First-principles data

* rhombohedral lanthanum gold iodide LaAu₃I₆ (space group #148): HSE computed band gap 3.14 eV
* USb2O6 (space group C2/m): r²SCAN+D4 computed band gap 1.43 eV
* BaLa2ZnO5 (space group I4/mcm): r²SCAN net moment 0.00 μB per atom
* LiNi4O5 (space group C2/m): r²SCAN+U density 6.00 g/cm³, energy above competing phases 19 meV/atom, states at Fermi level 0.22 per eV per atom
* tetragonal Mn₂Ni₄ZnAl intermetallic (space group #123): r²SCAN net moment 1.25 μB per atom
* CdPtF4 (space group I4/mcm): HSE computed least direct gap 2.98 eV
* orthorhombic CePO (space group #64): r²SCAN+rVV10 volume 17.4 Å³ per atom
* rhombohedral Sr₂BN₂(N₃) (space group #166): HSE computed band gap 3.30 eV
* trigonal manganese gallium sulfide Mn₂Ga₂S₅ (space group #164): r²SCAN+rVV10 volume 19.7 Å³ per atom
* cubic lithium tungsten oxide Li₂WO₄ (space group #227), gap: HSE06, wavelength: 589, thickness: 500: r²SCAN with independent particles and HSE06's gap, at long wavelengths long-wave refractive index by independent particles 1.92, long-wave birefringence by independent particles 0.000 [measured: Li2WO4 (R-3): refractive index = 1.658 (powder, at 589 nm, in the basal plane, grain immersion)]
* cubic rubidium scandium indium chloride Rb₂ScInCl₆ (space group #225): HSE computed band gap 3.29 eV
* orthorhombic Ag₂PbGeS₄ (space group #31): HSE computed band gap 2.39 eV [measured: Ag2PbGeS4 (orthorhombic, Ama2): band gap = 1.68 eV]